Calculated properties

Within PET-OMAD-S (machine-learned potential), Ge₂Si in P3m1 is found to have a V/N of 21.7 Å³/atom.

WMo₂N₃ in P3̄m1 was studied in AM05, where its electronic density of states near the Fermi level (within about 0.4 eV) equals 0.453 states/eV per atom.

Within r2SCAN meta-GGA, TiRuP in P6̄2m (at the lattice parameters of ScRuP) is found to have an electronic density of states near the Fermi level (within about 0.2 eV) of 0.869 states/eV per atom.

Sc₅AlN₆ in C2/m was studied in HSE06 hybrid DFT, where its calculated lowest direct band-gap energy E_dir equals 1.731 eV.

Within PW91, Zr2PbO3 in P-6m2 (at 9 GPa) is found to have a calculated band gap of 0.00 eV.

Co₂FeMg in Fm3̄m was studied in r2SCAN meta-GGA, where its calculated band gap equals 0.00 eV.

Within DFT (PBE), GdScO3 in Pnma (-1.5% biaxial strain in the (001) plane) is found to have a calculated band gap of 3.18 eV.

Within RPBE, La₂WMoN₆ in Pmm2 (ε_[010] = -2.4%, uniaxial) is found to have an electronic density of states near the Fermi level (within about 0.2 eV) of 0.089 states/eV per atom.

InGaS₃ in Cm was studied in DFT-LDA, where its calculated band gap equals 0.92 eV. When InGaS3 (P61) is measured, the band gap is 2.73 eV (imaging spectroscopic ellipsometry).

germanium monotelluride in P6₃/mmc was studied in r²SCAN+rVV10, where its enthalpy of formation equals 0.04 eV/atom. Measurements on GeTe (R3m) find a formation enthalpy of -7.8 kcal/mol (298 K).

ZnGaPS in R3m (under biaxial strain of -0.5% in the (0001) plane) was studied in HSE06@PBE, where its calculated lowest direct band-gap energy E_dir equals 2.790 eV.

Within DFT (PBEsol), TaW2Mo3N6 in P3m1 (+1.5% biaxial strain in the (11-20) plane, other dimensions held) is found to have an average distance from each atom to its closest neighbor of 1.999 Å, a min. Mo–1NN distance of 1.979 Å and a longest Mo–neighbour distance in the first coordination sphere of 2.071 Å.